InGa4PSb4 in R3m by vdW-DF-cx => density of states within about 0.2 eV of the Fermi level 0.063 states/eV per atom
monoclinic GaSc₂BN₄ in Pm, on the lattice of GaAl2BN4 by DFT (PBE) => calculated smallest direct gap 2.477 eV
orthorhombic ZrNbSiGe in Pmm2, at 12 GPa by TPSS => density of states within about 0.2 eV of the Fermi level 0.439 states/eV per atom
tetragonal WSeO₆ in P4mm by DFT (PBEsol) (remark: doubtful) => density 5.731 g/cm³, lattice constant c 4.030 Å
monoclinic ordered Zr₀.₅Ti₀.₅SnS₄ in C2/m, -1.2% biaxial strain in the (001) plane by r2SCAN meta-GGA => longest distance from Sn to its first shell of neighbours 2.603 Å, strain normal to the (001) plane 0.509 %
cubic ordered Cd₀.₇₅Hg₀.₂₅Te in P4̄3m by DFT-LDA => bulk modulus 45 GPa
trigonal Zr₈Mo₄CN₃ in P3̄m1, at 8 GPa by r²SCAN+SOC => density of states within about 0.4 eV of the Fermi level 0.858 states/eV per atom
tetragonal ordered Hf₀.₅Zr₀.₅SiO₄ in I4̄m2, +1.2% uniaxial strain along [100] by DFT (PBE) (remark: without LO-TO splitting) => highest zone-center phonon 974 cm-1 [expt.: unstrained Hf0.5Zr0.5SiO4 (alloy, I41/amd): highest zone-centre phonon = 1014 cm⁻¹ (Raman spectroscopy)]